DFT results

At the LDA level, InBN<sub>2</sub> (space group P-4m2) shows an elastic constant C13 of 162.2 GPa, an elastic constant C33 of 448.7 GPa, an elastic constant C44 of 128.3 GPa, a Poisson's ratio (Hill average) of 0.275, a longitudinal speed of sound in a polycrystal of 7.740 km/s and a transverse speed of sound in a polycrystal of 4.312 km/s.
At the PBEsol level, marcasite-type FeSe<sub>2</sub> (space group Pnnm) shows a volume of 15.9 Å³/atom. Experimentally, it has a volume of 16.58 Å³/atom (diffraction).
At the MACE-MPA-0 (machine-learned potential) level, ReSSe (space group P-6m2) (remark: doubtful: it includes the strain energy of another functional's geometry) shows a formation energy of -0.18 eV/atom.
At the PBEsol level, V2CrTa3C6 (space group C2/m) shows a shortest distance from Cr to its first shell of neighbours of 2.096 Å and a longest distance from Cr to its first shell of neighbours of 2.096 Å.